KO (P-62m) was studied in r2SCAN, where its computed band gap equals 2.68 eV. AgNbWO6 (R3) was studied in PBE0@PBE, where its computed band gap equals 4.48 eV. In (Fm-3m) was studied in r²SCAN+D3(BJ), where its computed band gap equals 0.00 eV. Experiment gives In (I4/mmm) a band gap of 0 eV (a metal, no gap). GeTaCSn (P3m1) (at 3 GPa) was studied in SCAN, where its computed band gap equals 0.00 eV. InAlN2 (No. 156) ((0001) plane strained biaxially by +0.5%) was studied in AM05, where its computed band gap equals 0.92 eV. Measurements on Al0.5In0.5N (alloy, wurtzite, P63mc) find an optical gap of 2.56 eV (film, sputtered on sapphire, degenerate n-type 10^20-10^21 cm-3, Burstein-Moss shifted). CSi2N4 (No. 11) was studied in PBE0@PBE, where its computed band gap equals 4.35 eV. SnSi3 (No. 156) was studied in HSE06, where its computed band gap equals 0.47 eV. SbNiTe3 (C2/m) (at 4.5 GPa) was studied in LDA, where its computed band gap equals 0.00 eV. ZnSiN2 (P3m1) (+1.5% biaxial strain in the (0001) plane) was studied in PBE0@PBE, where its computed band gap equals 2.63 eV. Within PBEsol, Ta7WC6Si2 (No. 8) (+1.6% [001] uniaxial strain, lateral dimensions fixed) is found to have a computed band gap of 0.00 eV. Within HSE06, a nanosheet of Ti4SSe7 (with the lattice vectors of Sn4SSe7) is found to have a computed band gap of 1.19 eV. Within PBE, TiSiC2 (No. 156) (P3m1-ordered, unlike-pair fraction 25%) is found to have a computed band gap of 0.75 eV. A nanosheet of C was studied in rSCAN, where its computed band gap equals 0.00 eV. Within LAK, HfNbN2 (P3m1) is found to have a computed band gap of 0.00 eV. Mg3Al2N4 (No. 15) (-1.5% uniaxial deformation along [001]) was studied in PBE, where its computed band gap equals 2.72 eV. Within LAK, PtBiSb (No. 146) is found to have a computed band gap of 0.00 eV.